Br4 K1 O1 Os1, Ba_K in a sheet, site fraction 1/4
functional: DFT (PBEsol)
remark: doubtful
workfunction: 6.19 eV

β-dimagnesium silicide
functional: DFT (PBEsol)
B_0: 57 GPa
expt.: bulk modulus 55 GPa

As3 P1 Sc2 Ti6 (No. 38)
functional: DFT (PBEsol)
formation enthalpy: -1.02 eV atom⁻¹

Cd1 Ge1 In1 Se4 Tl1 (No. 23)
functional: HSE06 hybrid DFT
formation enthalpy: -0.46 eV atom⁻¹

Ti8C3N4 (C2/m), neutral Ti vacancy (next to 3 C and 2 N), 30-atom cell, from the pure elements
functional: DFT (PBEsol)
energy of formation: 5.73 eV

Au4 Ta1 (No. 139)
functional: PET-MAD-S 1.6 (machine-learned potential)
B_0: 134 GPa

Ag1 Au1 K2 O4 (No. 38), Vac_Au^{0}, 32 atoms per supercell, pure elements as reference
functional: HSE06 hybrid DFT
energy of formation: 4.53 eV

Ca2 O8 Ru3 (No. 1), N_O (site 7 of 8), site fraction 1/16
functional: r2SCAN meta-GGA
energy of substitution: 2.76 eV